Simulation summary

| compound | symmetry | case | functional | remark | result | expt. |
|---|---|---|---|---|---|---|
| NdInO3 (neodymium indium oxide) | Pnma | - | LDA | this method missed its lab check; 4f levels left out | calculated bandgap 2.95 eV | optical gap = 4.13 eV (powder, diffuse reflectance) |
| Gd-doped monoclinic HfO2 (P21/c) with Gd on 12.5% of cation sites and charge-compensating vacancies on 3.12% of O sites | - | clamped to the polar phase's (001) plane at 0% biaxial strain, in its own lowest orientation, one quasi-random Hf28Gd4O62 cell | HSE06 on r²SCAN+rVV10 geometries | not checked against measurements; 4f levels left out | calculated bandgap (counting any defect levels) 5.35 eV | - |
| w-GaN:(Be,O) with Be substituting 2.08% of cations and O substituting 2.08% of anions | - | stress-free, one quasi-random Ga47BeN47O cell, uniform polarization reversal through the layered hexagonal structure | HSE06 on r²SCAN+rVV10 geometries | - | calculated bandgap (at the transition state) 2.74 eV | - |
| rutile TiO2 with 1 Si for Ti in 8 formula units | - | (101) film clamped to the lattice of IrO2, space group P-1 | HSE06 on r²SCAN+rVV10 geometries | not checked against measurements | calculated bandgap 3.44 eV | - |
| rock salt Al0.67Sc0.33N with Be on 12.5% of the cation sites and compensating vacancies on 4.17% of the N sites | - | stress-free, one quasi-random Al26Sc16Be6N46 cell | LDA | the same calculation in HSE06 missed its lab check | calculated bandgap (counting any defect levels) 1.44 eV | - |
| wurtzite AlN with Zn on 16.7% of the cation sites and Hf on 16.7% of the cation sites | - | (0001) film at -3% biaxial strain, one quasi-random Al32Zn8Hf8N48 cell | HSE06 on r²SCAN+rVV10 geometries | this method missed its lab check | calculated bandgap (counting any defect levels) 2.91 eV | - |
| Mg-doped monoclinic HfO2 (P21/c) with Mg on 3.12% of cation sites and charge-compensating vacancies on 1.56% of O sites | - | clamped to the polar phase's (001) plane at -3% biaxial strain, in its own lowest orientation, one quasi-random Hf31MgO63 cell | HSE06 on r²SCAN+rVV10 geometries | not checked against measurements | calculated bandgap (counting any defect levels) 5.56 eV | - |
| wurtzite AlN alloyed with Mg and Ti at 4.17% and 4.17% of the cation sites, respectively | - | stress-free, one quasi-random Al44Mg2Ti2N48 cell | HSE06 on r²SCAN+rVV10 geometries | this method missed its lab check | calculated bandgap (counting any defect levels) 4.39 eV | - |
| an SnS-type monolayer of GeSe | - | at +2% strain along the zigzag axis with the other axis held, relaxed from a polar start | HSE06 on r²SCAN+rVV10 geometries | not checked against measurements | calculated bandgap 2.07 eV | - |
| P21/c Hf0.5Zr0.5O2 with 6.25% of the cations replaced by Ti | - | clamped to the polar phase's (111) plane at -2% biaxial strain, in its own lowest orientation, one quasi-random Hf15Zr15Ti2O64 cell | HSE06 on r²SCAN+rVV10 geometries | not checked against measurements; the monoclinic phase is strongly distorted | calculated bandgap (counting any defect levels) 5.04 eV | - |
| SrTiO3 (perovskite) | - | (111) film clamped to the lattice of LaNiO3, space group C2/m | DD-PBE0 on r²SCAN+rVV10 geometries | not checked against measurements | calculated bandgap 3.37 eV | - |
| Co-doped monoclinic ZrO2 (P21/c) with Co on 3.12% of cation sites and charge-compensating vacancies on 1.56% of O sites | - | stress-free, one quasi-random Zr31CoO63 cell | PBEsol | not checked against measurements | calculated bandgap (counting any defect levels) 0.90 eV | - |
| monoclinic (P21/c) Hf0.5Zr0.5O2 with Ce on 6.25% of the cation sites | - | clamped to the polar phase's (001) plane at +3% biaxial strain, in its own lowest orientation, one quasi-random Hf15Zr15Ce2O64 cell | HSE06 on r²SCAN+rVV10 geometries | not checked against measurements | calculated bandgap (counting any defect levels) 4.04 eV | - |
| HfO2:Al (Pca2₁, 6.25% cation-site substitution, 1.56% of O sites vacant for charge balance) | - | (111) film at 0% biaxial strain, one quasi-random Hf30Al2O63 cell, uniform polarization reversal with oxygen crossing the cation planes, through Pbcm | HSE06 on r²SCAN+rVV10 geometries | - | calculated bandgap (at the transition state) 5.18 eV | - |
| Gd-doped rocksalt Al0.75Sc0.25N with 4.17% of the cation sites substituted | - | stress-free, one quasi-random Al34Sc12Gd2N48 cell | HSE06 on r²SCAN+rVV10 geometries | this method missed its lab check; 4f levels left out | calculated bandgap (counting any defect levels) 2.47 eV | - |
| HfO2:Ba (Pca2₁, 3.12% cation-site substitution, 1.56% of O sites vacant for charge balance) | - | (111) film at +2% biaxial strain, one quasi-random Hf31BaO63 cell | r²SCAN | not checked against measurements | calculated bandgap (counting any defect levels) 4.54 eV | - |